At the LDA level, Ga2 S1 Se1 (space group P3m1) shows a volume of 22 Å³/atom. According to PW91, filled skutterudite LaFe₄P₁₂ (-1.6% uniaxial strain along [111]) has a calculated band gap of 0.0 eV. In the lab, unstrained LaFe4P12 (LaFe4P12 type, Im-3) shows a band gap of 0 eV (a metal, no gap). According to LDA, Fe1 Na3 O4 (space group Pmn2₁) (+1.6% biaxial strain in the (001) plane, other dimensions held) has a mean distance to the nearest neighbour of 1.928 Å, a shortest distance from O to its first shell of neighbours of 1.687 Å and a longest distance from O to its first shell of neighbours of 1.737 Å. According to LDA, S1 Se1 Ta1 (space group P6̄m2) (on the lattice of MoSSe) has a calculated band gap of 0.0 eV. Measurements on unstrained S1 Se1 Ta1 (phase not stated) find a band gap of 0 eV (a metal, no gap). At the AM05 level, Hf2 N3 Zr2 (space group R3m) (-0.75% biaxial strain in the (10-10) plane) shows a density of states within about 0.2 eV of the Fermi level of 0.576 states/eV per atom. At the LDA level, Mo1 Re1 Se4 (space group R3m) (remark: doubtful: the smearing may have much effect on the result) shows a largest spin moment on one atom of 0.000 μB. According to PBEsol, Hf3 O8 Si1 (space group Immm) has a lattice constant a of 6.168 Å, a lattice constant b of 6.552 Å, a lattice constant c of 6.617 Å, a density of 8.589 g/cm³, a mean distance to the nearest neighbour of 1.906 Å and a shortest distance from Si to its first shell of neighbours of 1.803 Å. According to PBE0, As2 Br3 Ca6 Cl3 (space group P4mm) has a calculated band gap of 3.3 eV. According to PBEsol, CuMn4FeS8 (space group F-43m) has a formation energy of -0.6 eV/atom. At the PBE level, B2 RhAl (space group Pm-3m) shows a volume of 14 Å³/atom. According to LAK, cubic GeTe (space group Fm3̄m) has a volume of 28 Å³/atom. When it is measured, the volume is 27.27 Å³/atom (diffraction). At the PBE+U level, LiNiTiO4 (space group C2/c) shows a largest spin moment on one atom of 1.200 μB. At the PBE level, In1 N3 Sc2 (space group P3̄m1) shows a density of 5.703 g/cm³, a mean distance to the nearest neighbour of 2.270 Å, a lattice constant a of 3.250 Å, a lattice constant c of 7.857 Å and a mean distance from the In site to its 6 nearest neighbours of 2.333 Å. At the PBE level, Co6 Er3 Sn5 (space group Immm) shows a volume of 18 Å³/atom. At the PET-OMat-S (machine-learned potential) level, Zr4PtZn (space group C2/m) (+1% uniaxial strain along [100]) shows an energy relative to the unstrained cell of 0.350 meV/atom and a uniaxial stress, positive in tension of 0.543 GPa. According to PBEsol, Cd5 S3 Se2 (space group R3m) (-0.5% biaxial strain in the (11-20) plane) has a strain normal to the (11-20) plane of 0.561 %. According to SCAN, Co1 Mn1 (space group Pm3̄m) has a volume of 11 Å³/atom. According to r²SCAN, Cd1 Se2 Zn1 (space group P3m1) has a volume of 26 Å³/atom. According to LDA, Be1 Br1 Cl1 (space group Pbam) (-3% uniaxial strain along [001]) has a volume of 22 Å³/atom. According to MACE-MPA-0 (machine-learned potential), Ge1 Pb4 Se1 Te4 (space group R3m) has a volume of 33 Å³/atom. At the PET-OMat-S (machine-learned potential) level, ZrWTe8 (space group P422) shows an elastic constant C44 of 10.14 GPa. According to PBE, Pb1 Se2 Te2 Zn3 (space group R3m) has a volume of 32 Å³/atom. At the PBEsol level, La1 O3 Y1 (space group P3̄m1) (-3% biaxial strain in the (0001) plane) shows an electron effective mass of 1.13 m_e. At the TPSS level, Ge1 Nb6 Pb1 (space group P6̄m2) shows a density of states within about 0.2 eV of the Fermi level of 1.077 states/eV per atom. At the PBE level, Mg14 Sb1 Si1 (space group Amm2) shows a density of states within about 0.4 eV of the Fermi level of 0.421 states/eV per atom. According to WC, Mo1 Nb1 S4 (space group P6̄m2) (+3% biaxial strain in the (0001) plane) (remark: doubtful: it includes the strain energy of another functional's geometry) has an energy relative to the unstrained cell of 24.83 meV/atom. According to Tersoff (force field), Ge9 Si1 (space group Imm2) (-0.5% biaxial strain in the (100) plane) has an energy relative to the unstrained cell of 0.631 meV/atom and a mean in-plane stress, positive in tension of -0.916 GPa. At the mBJ level, As2 Ga4 P1 Sb1 (space group Pm) shows a calculated band gap of 0.5 eV. At the Stillinger-Weber (force field) level, CdZn3S2Se2 (space group R3m) (+1.2% biaxial strain in the (11-20) plane) shows a volume of 23 Å³/atom. According to CHGNet 0.3.0 (machine-learned potential), Cs2NiF6 (space group Fm-3m) has a shear modulus (Hill average) of 3.35 GPa, a Young's modulus (Hill average) of 9.40 GPa, an elastic constant C11 of 18.51 GPa, an elastic constant C12 of 14.82 GPa, an elastic constant C44 of 5.00 GPa and a Poisson's ratio (Hill average) of 0.402. At the r²SCAN+rVV10 level, C2 Nb1 Si2 Ti3 (space group Pmm2) (+0.5% biaxial strain in the (010) plane) shows a density of states within about 0.2 eV of the Fermi level of 0.603 states/eV per atom. According to PET-OMat-S (machine-learned potential), La2 Li2 Pb1 Si2 (space group Cmc2₁) has a lowest optical phonon at the zone centre (negative if imaginary) of 47.83 cm⁻¹.